Pb3(AsO4)2 (P21/c): calculated and measured properties

Volume
- calculated, r²SCAN+rVV10: 14.94 Å³/atom
- calculated, hybrid DFT (HSE06): 15.9 Å³/atom
- calculated, DFT (r2SCAN): 15.39 Å³/atom
- expt.: 15.04 Å³/atom (diffraction)

Density
- calculated, hybrid DFT (HSE06): 7.23 g/cm³
- calculated, r²SCAN+rVV10: 7.69 g/cm³
- calculated, DFT (r2SCAN): 7.46 g/cm³
- expt.: 7.8 g/cm³

Formation energy
- calculated, hybrid DFT (HSE06): -1.312 eV/atom
- calculated, r²SCAN+rVV10: -1.497 eV/atom
- calculated, DFT (r2SCAN): -1.453 eV/atom
- expt.: -1780.2 kJ/mol, or -1.4193 eV/atom (formation enthalpy, 298 K)